DFT results

With G0W0@PBE, we obtain for alpha-Hg3K2S8Sn2 (r2SCAN+rVV10 optimized structure) a calculated Eg of 2.27 eV. In experiments on it, the band gap is 2.39 eV (α, orthorhombic).
With revPBE, we obtain for Co2Na7O6 (C2/c) a calculated Eg of 0.00 eV.
With PBE0, we obtain for CdS4Sc2 thiospinel a calculated Eg of 2.65 eV. In experiments on CdS4Sc2 (Fd-3m), the optical gap is 2.3 eV (spinel, optical absorption).
With HSE06 hybrid DFT, we obtain for Na2In2GeS6 (Cc) a calculated Eg of 3.45 eV. When it is measured, the band gap is 3.17 eV (powder, 298 K, UV-vis diffuse reflectance).
Calculations on Ba3Dy2P4S16 (Pbcn) (on the r2SCAN structure) with G0W0@r²SCAN (remark: 4f levels left out) yield a calculated Eg of 4.13 eV.
With LAK, we obtain for AgCs2F4 (Cmce) (geometry optimized with r2SCAN) a calculated Eg of 0.85 eV. Experimentally, AgCs2F4 (phase not stated) has an optical gap of 2.2 eV (charge-transfer absorption, optical absorption).
With r²SCAN0, we obtain for potassium magnesium carbonate (K2Mg(CO3)2) (R-3m) a calculated Eg of 7.56 eV.
With LAK, we obtain for tetragonal palladium(II) sulfide a calculated Eg of 0.23 eV. Experiment gives it a band gap of 1.6 eV (approximate, n-type).